With WC, we obtain for B20 NiSi (P213) an electronic DOS in a window of about ±0.2 eV centered on the Fermi energy of 0.341 states/eV per atom.
With r²SCAN, we obtain for TiMoSi3C5 (P3m1) (-1% biaxial strain in the (0001) plane) an electronic DOS in a window of about ±0.2 eV centered on the Fermi energy of 0.302 states/eV per atom, an energy difference ΔE with respect to the unstrained lattice of 3.418 meV per atom and an average in-plane stress (σxx + σyy)/2 (tensile > 0) of -4.804 GPa.
With rMS-RPBEl, we obtain for AlAs3Ga4N2 (R3m, rhombohedral) ((0001) plane strained biaxially by +0.5%) an electronic DOS in a window of about ±0.2 eV centered on the Fermi energy of 0.100 states/eV per atom.
Calculations on TaRu2Cu (I-4m2) (on the lattice of TaRu2Pt) with PBEsol+SOC yield an electronic DOS in a window of about ±0.2 eV centered on the Fermi energy of 1.415 states/eV per atom, a highest spin moment of any atom of 0.159 Bohr magnetons and a magnitude of the largest atomic orbital magnetic moment of 0.012 Bohr magnetons.
Calculations on PSeYZr (R3m, rhombohedral) with HSE06 yield an electronic DOS in a window of about ±0.2 eV centered on the Fermi energy of 0.207 states/eV per atom and a mean carrier speed at the Fermi energy of 4.024 10⁵ m/s.
Calculations on SSe3TiW (P3m1, trigonal) with PBEsol yield an electronic DOS in a window of about ±0.2 eV centered on the Fermi energy of 0.327 states/eV per atom.
With LDA, we obtain for B4GaP5 (R3m, rhombohedral) an electronic DOS in a window of about ±0.2 eV centered on the Fermi energy of 0.102 states/eV per atom.
Calculations on Au4SrAs2 (gold strontium arsenide) (R-3m, rhombohedral) with MN15-L yield an electronic DOS in a window of about ±0.2 eV centered on the Fermi energy of 0.170 states/eV per atom.
Calculations on intermetallic Nb2Ta4Mo3 (P-3m1, trigonal) (same cell size and shape as Nb2W4Mo3) with LDA yield an electronic DOS in a window of about ±0.2 eV centered on the Fermi energy of 0.830 states/eV per atom.
Calculations on AlAsPSb (R3m, rhombohedral) with HSE06 yield an electronic DOS in a window of about ±0.2 eV centered on the Fermi energy of 0.342 states/eV per atom.
With WC, we obtain for γ′-trinickel aluminide ((001) plane strained biaxially by -0.8%) an electronic DOS in a window of about ±0.2 eV centered on the Fermi energy of 1.087 states/eV per atom, a mean carrier speed at the Fermi energy of 2.167 10⁵ m/s, a degree of spin polarisation around EF of -15.96 % and a highest spin moment of any atom of 0.137 Bohr magnetons. Experiment gives unstrained Ni3Al (cubic Cu3Au type (L1_2), Pm-3m) an ordered moment of 0.075 μB (for Ni, magnetisation).
Calculations on intermetallic Ni3Co (Pm-3m, cubic) (same cell size and shape as Ni3Sn) with WC yield an electronic DOS in a window of about ±0.2 eV centered on the Fermi energy of 1.831 states/eV per atom, a mean carrier speed at the Fermi energy of 1.903 10⁵ m/s, a degree of spin polarisation around EF of -82.81 % and a highest spin moment of any atom of 1.978 Bohr magnetons. Experimentally, unstrained Ni3Co (Fm-3m) has an ordered moment of 1.9 μB (for Co, neutron diffraction).
With GFN1-xTB (tight binding), we obtain for molybdenum trisulfide (MoS3) (Imma, orthorhombic) an electronic DOS in a window of about ±0.2 eV centered on the Fermi energy of 0.522 states/eV per atom.
With r2SCAN+rVV10, we obtain for CGe2Si7 (R3m, rhombohedral) an electronic DOS in a window of about ±0.2 eV centered on the Fermi energy of 0.037 states/eV per atom.
With WC, we obtain for WC-type ruthenium monoboride an electronic DOS in a window of about ±0.2 eV centered on the Fermi energy of 0.280 states/eV per atom and a mean carrier speed at the Fermi energy of 6.546 10⁵ m/s.
Calculations on intermetallic TaPt5 (C2/m, monoclinic) ((001) plane strained biaxially by -3%) with HSE06 yield an electronic DOS in a window of about ±0.2 eV centered on the Fermi energy of 0.394 states/eV per atom, an energy difference ΔE with respect to the unstrained lattice of 32.31 meV per atom and an average in-plane stress (σxx + σyy)/2 (tensile > 0) of -11.38 GPa.
Calculations on B2 RhAl (Pm-3m) with HSE12 yield an electronic DOS in a window of about ±0.2 eV centered on the Fermi energy of 0.150 states/eV per atom and a mean carrier speed at the Fermi energy of 7.614 10⁵ m/s.
Calculations on S3TeZr2 (P3m1, trigonal) ((0001) plane strained biaxially by -1%) with HISS yield an electronic DOS in a window of about ±0.2 eV centered on the Fermi energy of 0.132 states/eV per atom.
Calculations on Na3O4F (I4/mmm) with HSE06 yield an electronic DOS in a window of about ±0.2 eV centered on the Fermi energy of 0.534 states/eV per atom.
Calculations on ZrNbAs (zirconium niobium arsenide) (I4/mmm, tetragonal) ((001) plane strained biaxially by +0.8%) with TM yield an electronic DOS in a window of about ±0.2 eV centered on the Fermi energy of 0.533 states/eV per atom, an energy difference ΔE with respect to the unstrained lattice of 1.999 meV per atom and an average in-plane stress (σxx + σyy)/2 (tensile > 0) of 2.498 GPa.
Calculations on CdCuOS (P4/nmm, tetragonal) ((100) plane strained biaxially by -1.5%) with PBEsol yield an electronic DOS in a window of about ±0.2 eV centered on the Fermi energy of 0.320 states/eV per atom and an average in-plane stress (σxx + σyy)/2 (tensile > 0) of -1.641 GPa.
Calculations on intermetallic ScCu4Ga (Cmmm, orthorhombic) (same cell size and shape as YCu4Ga) with r2SCAN+SOC yield an electronic DOS in a window of about ±0.2 eV centered on the Fermi energy of 0.502 states/eV per atom.
Calculations on intermetallic PdNi2Al (P4/mmm, tetragonal) (at a pressure of 2.5 GPa) with v2-sregTM yield an electronic DOS in a window of about ±0.2 eV centered on the Fermi energy of 0.667 states/eV per atom, a mean carrier speed at the Fermi energy of 3.054 10⁵ m/s, a degree of spin polarisation around EF of -62.07 % and a highest spin moment of any atom of 0.381 Bohr magnetons.
Calculations on intermetallic MgYCu2Ga2 (P-3m1, trigonal) (same cell size and shape as MgYIr2Ga2) with PBEsol yield an electronic DOS in a window of about ±0.2 eV centered on the Fermi energy of 0.471 states/eV per atom, a Drude ħω_p (rms average over x, y and z) of 5.717 eV, a free-carrier plasma energy in the ab plane of 5.353 eV, an intraband plasma energy for polarisation parallel to the c axis of 6.383 eV, an orientationally averaged ρλ figure of merit of 10.94 10⁻¹⁶ Ω m² and an in-plane ρ0 × λ (⊥ c) of 12.36 10⁻¹⁶ Ω m².